Simulation summary

When gamma-TiCu (P4/nmm) (-3% uniaxial strain along [001], other dimensions held) is calculated with LDA (VWN), the density of states within about 0.2 eV of the Fermi level is 0.597 states/eV per atom and the mean Fermi velocity is 3.710 10⁵ m/s.
In the lab, unstrained Ga4Mn (cubic PtHg4 type, Im-3m) shows an ordered moment of 0.8 μB (for Mn, 1.5 K, neutron powder diffraction). When Ga4Mn (#229) (+3.6% (001) biaxial strain, out-of-plane dimension fixed) is calculated with PBEsol, the largest spin moment on one atom is 1.282 μB and the mean in-plane stress, positive in tension is 7.131 GPa.
We ran PBEsol on AsCs2SeY (#187) (uniaxially strained by +0.8% along [11-20]) (remark: without LO-TO splitting) and found that its top optical phonon is 224 cm⁻¹.
When FeGe2O8Zn3 (#14) is calculated with PBE+U, the lattice constant a is 5.041 Å, the lattice constant b is 10.55 Å, the lattice constant c is 7.925 Å and the β of the conventional cell is 128.9 °.